Simulation summary

Experiment gives Ca2MgSi2O7 (P-421m) an optical gap of 7.0 eV (roughly, between 10 K and room temperature, from the excitation spectra of Eu²⁺). Calculations on tetragonal Ca₂MgSi₂O₇ (P-42₁m) with G0W0 from r²SCAN yield a computed band gap by G0W0 of 7.75 eV.

With r2SCAN meta-GGA, we obtain for La2BiN (P21/m) (no spin) a computed band gap of 0.13 eV.

Calculations on hexagonal Ti₅Ga₄ (P6₃/mcm) with r2SCAN meta-GGA (remark: the magnetic order is undecided) yield a net magnetic moment of 0.27 μB per atom.

With r2SCAN meta-GGA, we obtain for the (0001) surface of MgZr3C2 (P63/mmc) (remark: on the Zr side of (0001), next to Zr) a barrier to splitting adsorbed N2 in r2SCAN of 1.13 eV, an energy of N2's fragments side by side in r2SCAN of -4.73 eV and a transition-state energy for splitting N2 in r2SCAN of -1.575 eV.